chalcopyrite AgAlTe2, r2SCAN+rVV10 optimized structure / HSE06 hybrid DFT / calculated smallest direct gap 2.12 eV; vs observed: band gap = 2.3 eV
half-Heusler ZrNiSn / optB86b-vdW / calculated smallest direct gap 0.89 eV; vs observed: smallest direct gap = 1.0 eV (half-Heusler, single crystal, optical reflectivity with Kramers-Kronig analysis)